Computed values

* In2CuGa3O6 (C2/m): r2SCAN meta-GGA V/N 12.1 A^3/atom
* ordered MgGe2S1.5Se1.5 (Cm): PET-OMAD-S (machine-learned potential) V/N 20.0 A^3/atom
* In3Ga3PAs5 (Pmm2): r2SCAN+SOC V/N 25.1 A^3/atom
* indium monobismuthide (P4/nmm): r2SCAN meta-GGA V/N 31.5 A^3/atom [experiment: volume = 29.88 Å³/atom (diffraction)]
* YCuSe2 (Pnma): r2SCAN meta-GGA V/N 23.5 A^3/atom
* BeHg3Te4 (P-4m2): N12 V/N 31.7 A^3/atom
* RhAgCu2 (Pmm2): mBEEF V/N 13.5 A^3/atom
* CaMgIn (P4/nmm): PET-OMat-S (machine-learned potential) V/N 28.3 A^3/atom
* LuTe (P4/nmm): DFT-LDA V/N 25.1 A^3/atom [experiment: LuTe (Fm-3m): volume = 26.48 Å³/atom (diffraction)]
* SnGeO4 (I-4m2): DFT (PBEsol) V/N 12.2 A^3/atom
* Ca2ZnNi2 (C2/m): HSE06 hybrid DFT V/N 19.4 A^3/atom
* WMn2Pt (P4/mmm): DFT-LDA V/N 12.6 A^3/atom